Computed values

Nb3Te2 in I4/mmm (-1.5% uniaxial strain along [110]) was studied in rev-vdW-DF2, where its V/N equals 22.2 Å^3/atom.

Within MS0, cubic cesium scandium ruthenium oxide Cs₂ScRuO₆ in No. 225 is found to have a V/N of 14.1 Å^3/atom.

Within DFT-PBEsol, monoclinic Ge₃SeSTe in No. 15 is found to have a V/N of 22.1 Å^3/atom.

Within r2SCAN+rVV10, cubic intermetallic MgTiFe₄ in No. 216 (under uniaxial strain of +0.5% in the [111] direction) (remark: doubtful) is found to have a V/N of 13.5 Å^3/atom.

Within vdW-DF-cx, rhombohedral HfOI₂ in No. 160 (external pressure of 1 GPa) is found to have a V/N of 23.0 Å^3/atom.

Within MACE-MPA-0 (machine-learned potential), tetragonal strontium iron tantalum oxide Sr₂FeTaO₆ in No. 123 is found to have a V/N of 13.1 Å^3/atom. In the lab, Sr2FeTaO6 (P21/c) shows a volume of 12.57 Å³/atom (diffraction).

Cs2AgRhCl6 in Fm-3m was studied in DFT-PBEsol, where its V/N equals 25.1 Å^3/atom.

tetragonal calcium tantalum oxide CaTaO₃ in No. 140 was studied in SevenNet-0 (machine-learned potential), where its V/N equals 12.7 Å^3/atom.

tetragonal scandium indium nitride Sc₄In₃N₇ in No. 139 was studied in DFT (r2SCAN), where its V/N equals 12.0 Å^3/atom.

In3Ga4Sb4As3 in R3m (+3.6% biaxial strain in the (0001) plane) was studied in DFT-PBEsol, where its V/N equals 30.0 Å^3/atom.

Within DFT (r2SCAN), Ge13SiC2 in Cm (-1% uniaxial strain along [001]) is found to have a V/N of 19.4 Å^3/atom.

Within DFT (r2SCAN), tetragonal Na₂I₃BrF₂ in No. 107 is found to have a V/N of 29.0 Å^3/atom.

Fe2Co4AlSi in P4/nmm was studied in DFT-PBEsol, where its V/N equals 10.9 Å^3/atom.

cubic perovskite NiTlF₃ in No. 221 was studied in TM (remark: not the ground state), where its V/N equals 13.5 Å^3/atom.

tetragonal intermetallic TaTiW₂Mo₂ in No. 139 was studied in DFT-PBEsol, where its V/N equals 15.7 Å^3/atom.

Within optB88-vdW, tetragonal CS₂ (carbon disulphide) in No. 136 is found to have a V/N of 26.2 Å^3/atom.